{"compound": "tetragonal Cr₅B₃", "space_group": "I4/mcm", "method": "vdW-DF3-opt2", "mean atomic volume [Å3/atom]": 9.1, "observed": "volume = 9.18 Å³/atom (diffraction)"}
{"compound": "trigonal caesium antimony bromide", "space_group": "P3̄m1", "method": "vdW-DF3-opt2", "mean atomic volume [Å3/atom]": 36.4, "observed": "volume = 37.80 Å³/atom (diffraction)"}
{"compound": "δ-aluminium oxide hydroxide", "space_group": "Pmn2₁", "method": "LDA", "mean atomic volume [Å3/atom]": 6.8, "observed": "volume = 7.05 Å³/atom (diffraction)"}
{"compound": "corundum-type Nb₂Co₄O₉", "method": "PBE0", "mean atomic volume [Å3/atom]": 10.9, "observed": "volume = 10.96 Å³/atom (diffraction)"}
{"compound": "orthorhombic bismuthyl iodate", "space_group": "Pca2₁", "method": "optB88-vdW", "mean atomic volume [Å3/atom]": 15.1, "observed": "volume = 14.96 Å³/atom (296 K, diffraction)"}
{"compound": "perovskite calcium metastannate", "method": "PBE0", "mean atomic volume [Å3/atom]": 12.3, "observed": "volume = 12.42 Å³/atom (diffraction)"}
{"compound": "orthorhombic VMg₂BiO₆", "space_group": "Pnma", "method": "PBE+D3", "mean atomic volume [Å3/atom]": 13.2}
{"compound": "ScCo2", "space_group": "Fd-3m", "method": "AM05", "mean atomic volume [Å3/atom]": 12.7, "observed": "volume = 13.63 Å³/atom (diffraction)"}
{"compound": "monoclinic potassium triborate", "space_group": "P2₁/c", "method": "vdW-DF2", "mean atomic volume [Å3/atom]": 12.5}
{"compound": "trippkeite (copper(II) metaarsenite)", "method": "PBE", "mean atomic volume [Å3/atom]": 16.9, "observed": "volume = 14.69 Å³/atom (diffraction)"}
{"compound": "NaClO3", "space_group": "P213", "method": "rVV10", "mean atomic volume [Å3/atom]": 14.0, "observed": "volume = 14.18 Å³/atom (diffraction)"}
{"compound": "tetragonal ADA (monoammonium arsenate)", "method": "MS2", "mean atomic volume [Å3/atom]": 9.4, "observed": "volume = 9.53 Å³/atom (diffraction)"}
{"compound": "zinc-blende beryllium monosulfide", "method": "revPBE+D3", "mean atomic volume [Å3/atom]": 13.7}
{"compound": "K2CrO4", "space_group": "Pnma", "method": "revPBE", "remark": "it relaxed far from the starting structure", "mean atomic volume [Å3/atom]": 20.1, "observed": "volume = 16.84 Å³/atom (diffraction)"}
{"compound": "tetragonal Hf₃Ge₂", "space_group": "P4/mbm", "method": "RPBE", "mean atomic volume [Å3/atom]": 19.4}
{"compound": "Al2W3O12", "space_group": "Pbcn", "method": "LDA", "mean atomic volume [Å3/atom]": 15.0}
{"compound": "monoclinic BiRbGeS₄", "space_group": "P2₁/c", "method": "HSE06", "mean atomic volume [Å3/atom]": 29.1, "observed": "volume = 27.41 Å³/atom (153 K, diffraction)"}
{"compound": "lawsonite (CaAl₂Si₂O₇(OH)₂·H₂O)", "space_group": "Cmcm", "method": "r²SCAN0", "mean atomic volume [Å3/atom]": 8.7, "observed": "volume = 8.90 Å³/atom (diffraction)"}
{"compound": "rock-salt titanium(III) nitride", "method": "HSEsol", "mean atomic volume [Å3/atom]": 9.1, "observed": "volume = 9.51 Å³/atom (diffraction)"}
{"compound": "1T-titanium(IV) selenide", "method": "BEEF-vdW", "mean atomic volume [Å3/atom]": 24.1, "observed": "volume = 21.80 Å³/atom (diffraction)"}
{"compound": "tetragonal copper iron diselenide", "space_group": "P4̄2m", "method": "r²SCAN+D3", "remark": "D3 may have made this false", "mean atomic volume [Å3/atom]": 20.7, "observed": "CuFeSe2 (P-42c): volume = 21.12 Å³/atom (diffraction)"}
{"compound": "chalcopyrite FeAgSe₂", "method": "optB88-vdW", "mean atomic volume [Å3/atom]": 23.9}
{"compound": "rhombohedral beryllium orthosilicate", "space_group": "R3̄", "method": "PBEsol", "mean atomic volume [Å3/atom]": 8.8, "observed": "volume = 8.75 Å³/atom (298 K, diffraction)"}
{"compound": "monoclinic caustic potash", "space_group": "P2₁/c", "method": "LAK", "mean atomic volume [Å3/atom]": 13.6, "observed": "volume = 14.04 Å³/atom (diffraction)"}
{"compound": "Cs2Ba3(P2O7)2", "space_group": "P212121", "method": "revPBE+D3", "mean atomic volume [Å3/atom]": 18.1, "observed": "volume = 17.60 Å³/atom (296 K, diffraction)"}
{"compound": "hexagonal beryllium", "space_group": "P6₃/mmc", "method": "HSEsol", "mean atomic volume [Å3/atom]": 7.8, "observed": "volume = 8.11 Å³/atom (diffraction)"}
{"compound": "cubic InPd", "space_group": "Pm3̄m", "method": "vdW-DF3-opt2", "mean atomic volume [Å3/atom]": 17.5}
{"compound": "orthorhombic EuLiPSe₄", "space_group": "Ama2", "method": "r²SCAN+D3", "mean atomic volume [Å3/atom]": 25.0}
{"compound": "layered VLiO₂", "method": "vdW-DF3-opt2", "mean atomic volume [Å3/atom]": 8.5}
{"compound": "beta-sodium disulphide", "method": "vdW-DF3-opt2", "mean atomic volume [Å3/atom]": 21.7, "observed": "Na2S2 (R-3m): volume = 26.23 Å³/atom (diffraction)"}
{"compound": "Cr3Si-type V₃Ge", "method": "revPBE+D3", "mean atomic volume [Å3/atom]": 12.7, "observed": "volume = 13.69 Å³/atom (diffraction)"}
{"compound": "Hf5Sn3", "space_group": "P63/mcm", "method": "vdW-DF2", "mean atomic volume [Å3/atom]": 23.4, "observed": "volume = 22.19 Å³/atom (diffraction)"}